Computed values

crystal; space group; case; theory; calculated bandgap energy [eV]; measured
PbF3; -; (001)-oriented film, thickness: approx. 9 Å; HSE06; 3.55; -
monoclinic Ag2Cu3In; Cm, No. 8; (010) facet, film 7.6 angstroms in thickness; HSE06; 0.00; -
BaCaSn; Pnma; (010) surface, 10.5 Å film; MS1; 0.58; -
rhombohedral Pt3Cu2; R-3m, No. 166; (10-11) facet, film 9.4 angstroms in thickness; HSE06; 0.00; -
tetragonal MgSc3In2; P4/mmm, No. 123; (110) facet, film 7.5 angstroms in thickness; PBEsol; 0.00; -
tetragonal CoPtCu; I4mm, No. 107; (100) facet, film 4.0 angstroms in thickness; PBEsol+SOC; 0.00; -
monoclinic Bi2Te2Se; Cm, No. 8; -; HSE06+D3(BJ); 0.63; Bi2Te2Se (kawazulite, rhombohedral tetradymite-type, R-3m): band gap = 0.3 eV (single crystal, 295 K, infrared reflectance with Kramers-Kronig analysis)
rhombohedral LuOBr (lutetium oxybromide); R-3m, No. 166; 2D sheet, 2 ML; r2SCAN+D3(BJ); 4.23; -
ZrCu2In; Fm-3m; (110) surface, 9.0 Å film; r2SCAN+SOC; 0.00; -
hexagonal MgCu6Zn6; P6/mmm, No. 191; (10-11) facet, film 3.8 angstroms in thickness; HSE06; 0.00; -
tetragonal BaIn2Ir4Sn4; I-42m, No. 121; -; sX-LDA; 0.00; -
rhombohedral InAlSe2; R3m, No. 160; (11-20) facet, film 7.4 angstroms in thickness; HISS; 1.45; -
rhombohedral PdNi2Sn4; R-3m, No. 166; (10-11) facet, film 10.6 angstroms in thickness; r2SCAN; 0.00; -
hexagonal ZrAgAl; P-62m, No. 189; -; PBEsol; 0.00; -
monoclinic NbWMo; C2/m, No. 12; (110) facet, film 7.8 angstroms in thickness; HISS+SOC; 0.00; -
orthorhombic Pt3Ni; Pmmm, No. 47; (110) facet, film 8.8 angstroms in thickness; EV93; 0.00; -